With optB88-vdW, we obtain for Pt2S3Se [P3m1, trigonal] a calculated largest gap near EF of 0.303 eV and a calculated gap between the highest occupied and lowest unoccupied levels of 0.303 eV.
Calculations on Ge substituting for S in 3R β-CuCNS [R3m] (1 in 8) with hybrid DFT (HSE06) yield a calculated largest gap near EF of 1.707 eV and a calculated gap between the highest occupied and lowest unoccupied levels of 0.000 eV. Experiment gives CuCNS (β, R3m) an optical gap of 3.6 eV (p-type, absorption edge at 345 nm, diffuse reflectance).
Calculations on LaPS [Pnma, orthorhombic] with MN12-SX yield a calculated largest gap near EF of 0.636 eV and a calculated gap between the highest occupied and lowest unoccupied levels of 0.636 eV.
Calculations on FeZrBr6 [C2/m] with rMS-RPBEl (remark: doubtful) yield a calculated largest gap near EF of 1.282 eV.
With HSEsol, we obtain for a substitutional P impurity at the O site in scheelite-type yttrium vanadate [I4_1/a, tetragonal] (substituted fraction x = 1/16) (remark: doubtful: the cell isn't fully relaxed) a calculated largest gap near EF of 1.451 eV, a calculated gap between the highest occupied and lowest unoccupied levels of 1.451 eV, a cell spin magnetic moment of 1 Bohr magnetons and a highest spin magnetic moment among all atomic sites of 0.366 Bohr magnetons. Measurements on undoped YVO4 (zircon, I41/amd) find a band gap of 3.8 eV (single crystal, optical absorption and reflectance).
Calculations on a neutral Ga-on-As antisite in GaAl3P3As [Amm2] (32-atom cell) with mBJ (remark: doubtful: the moment doesn't fit the electron count, so bands are partly filled on this k-mesh) yield a calculated largest gap near EF of 0.633 eV and a calculated gap between the highest occupied and lowest unoccupied levels of 0.000 eV.
Calculations on Ag substituting for Zn (site 3 of 3) in Zn3Mo2O9 [P21/m] (1 in 6) with hybrid DFT (HSE06) yield a calculated largest gap near EF of 2.340 eV, a calculated gap between the highest occupied and lowest unoccupied levels of 2.326 eV, a cell spin magnetic moment of 1 Bohr magnetons and a highest spin magnetic moment among all atomic sites of 0.543 Bohr magnetons.
Calculations on HgZn3SeTe3 [Amm2, orthorhombic] with hybrid DFT (HSE06) yield a calculated largest gap near EF of 0.917 eV and a calculated gap between the highest occupied and lowest unoccupied levels of 0.917 eV.